{"formula": "HfZr2SiO8", "sg": "Pmmn, no. 59", "xc": "HSE06", "theoretical band gap [eV]": 4.19}
{"formula": "HgZn4S2Se3", "sg": "R3m", "case": "-0.8% biaxial strain in the (10-10) plane", "xc": "HSE06", "theoretical band gap [eV]": 1.86}
{"formula": "W-Ni compound WNi4", "sg": "I4/m, no. 87", "case": "lattice fixed to that of MnNi4", "xc": "HSE06", "theoretical band gap [eV]": 0.00}
{"formula": "AlGa3N2As2", "sg": "R3m, no. 160", "xc": "HSE06", "theoretical band gap [eV]": 0.00}
{"formula": "Al4Ge4Te3S", "sg": "Pm", "case": "on the lattice of Ga4Ge4Te3S", "xc": "HSE06+D3(BJ)", "theoretical band gap [eV]": 1.25}
{"formula": "Ba2AlSbO6", "sg": "Fm-3m, no. 225", "xc": "GW (G0W0 from PBE)", "theoretical band gap [eV]": 3.32}
{"formula": "chalcopyrite magnesium silicon diphosphide", "xc": "HSE06", "theoretical band gap [eV]": 2.00, "experiment": "band gap 2.34 eV (chalcopyrite, UV-vis-NIR transmittance)"}
{"formula": "Cd2ZnS2Se", "sg": "I4mm", "xc": "HSE06", "theoretical band gap [eV]": 0.61}